Calculated properties

crystal & symmetry & system & theory & remark & result & expt. \\
\hline
Sr$_{2}$SnSb$_{2}$ (100) & P4/mbm, #127 & thickness t = 8.2 Å & r²SCAN+SOC & - & electronic density of states near the Fermi level (within about 0.2 eV) 0.529 states/eV per atom & - \\
Ti$_{5}$Ru$_{3}$ (110) & P4/mmm, #123 & thickness t = 10.8 Å & r2SCAN & - & mean distance to the closest neighbouring atom 2.569 Å; height difference between the highest and lowest nuclei in the film 8.648 Å; separation of the closest pair of atoms 2.517 Å & - \\
ordered Hf$_{0.4}$Zr$_{0.6}$N (001) & I4/mmm, #139 & thickness t = 11.3 Å & PBEsol & - & electronic density of states near the Fermi level (within about 0.2 eV) 0.337 states/eV per atom & - \\
Ni$_{2}$Pd$_{2}$CuAg & P$\bar{1}$, #2 & - & PBEsol & - & length of lattice vector a 3.835 Å; unit-cell parameter b 4.470 Å; cell length c 5.213 Å; mass per unit volume 10.65 g cm⁻³; mean distance to the closest neighbouring atom 2.600 Å; mean bond length at the Pd site for 12-fold coordination 2.643 Å & - \\
HNiOCl & Cm & Pd substituting for Ni, 1 in 9 & PBEsol & - & total magnetic moment per cell 14 Bohr magnetons; largest single-site spin moment (m$_{max}$) 1.523 Bohr magnetons & - \\
YbAl3 & Pm-3m & - & PBEsol & - & formation energy per atom -0.38 eV atom⁻¹ & formation enthalpy = -130 kJ/mol (powder, direct calorimetry) \\
Co$_{5}$Cu$_{7}$ & Cmmm, #65 & - & HSE06 & - & net spin moment 0.82 μB per atom & - \\
Ta$_{5}$W$_{4}$Pd (110) & P4/mmm, #123 & thickness t = 9.1 Å & r²SCAN+SOC & doubtful: it includes the strain energy of another functional's geometry & surface energy per unit area 2.85 J/m^2 & - \\
rhombohedral Ir$_{3}$Te$_{8}$ & - & - & vdW-DF2 & - & electronic density of states near the Fermi level (within about 0.4 eV) 0.340 states/eV per atom & - \\
Hf$_{2}$GeN & P6$_{3}$/mmc, #194 & - & r2SCAN & - & formation energy per atom -1.18 eV atom⁻¹ & - \\
rocksalt magnesium selenide & Fm$\bar{3}$m, #225 & Re atom occupying a Mg lattice site, 1 of 16 replaced & mTASK & - & total magnetic moment per cell 1.009 Bohr magnetons; largest single-site spin moment (m$_{max}$) 0.959 Bohr magnetons & - \\
TaTcIrAl (110) & F$\bar{4}$3m, #216 & thickness t = 10.9 Å & rev-vdW-DF2 & - & work function φ 4.93 eV & - \\
Mg$_{3}$Y$_{3}$Pt$_{2}$Al (10$\bar{1}$0) & P$\bar{6}$2m, #189 & thickness t = 6.4 Å & r2SCAN & - & work function φ 3.04 eV & - \\
Y4P3Se & I4/mmm & Hf substituting for Y (next to 5 P and 1 Se), 1 in 16 & r²SCAN+SOC & - & substitution energy 1.62 eV & - \\
Mg2Ge2S3Te3 & Cm & - & r2SCAN & - & atomic volume 26.0 Å³/atom & - \\
In6NP4As & R3 & neutral As-on-In antisite (site 1 of 4), 24-atom cell, from the pure elements & r2SCAN & - & E$_{form}$ 2.03 eV & - \\
Hf$_{4}$Pd (110) & I4/mmm, #139 & thickness t = 6.8 Å & BLYP & - & electronic density of states near the Fermi level (within about 0.2 eV) 1.178 states/eV per atom & - \\
MgMnGe & - & film, in (100) orientation,, about 8 Å thick, with gallium in place of the outermost magnesium & PBEsol & - & net spin moment 0.82 μB per atom & - \\
PtAg$_{3}$ & Pm$\bar{3}$m, #221 & Fe atom occupying a Pt lattice site, 1 of 8 replaced & vdW-DF2 & doubtful: it includes the strain energy of another functional's geometry & substitution energy 1.34 eV & - \\
Pr$_{2}$BiO$_{2}$ (100) & I4/mmm, #139 & thickness t = 5.9 Å & PBEsol & - & surface energy per unit area 0.93 J/m^2 & - \\
Cd$_{6}$Se$_{5}$Te & Pmm2, #25 & neutral Te interstitial, 24 atoms/cell & LDA & - & calculated energy gap between occupied and unoccupied states 0.000 eV & - \\
Ba2GeO2Te2 & P21/m & neutral Te vacancy (site 1 of 2), 28-atom cell, from the pure elements & r²SCAN+rVV10 & - & E$_{form}$ 1.57 eV & - \\
wurtzite-derived Mg$_{2}$SbN$_{3}$ (110) & - & thickness t = 15.4 Å & HSE06 & - & E$_{vac}$ − E$_{VBM}$ 6.16 eV & - \\
Sr$_{4}$TiCoO$_{8}$ & Cmmm, #65 & N atom occupying an O lattice site (next to 1 Co), 1 of 16 replaced & HSE06 & - & length of lattice vector a 5.414 Å; unit-cell parameter b 12.48 Å; cell length c 5.413 Å; average distance from the dopant site to its nearest neighbor 1.733 Å; change in average atomic volume 1.193 % & - \\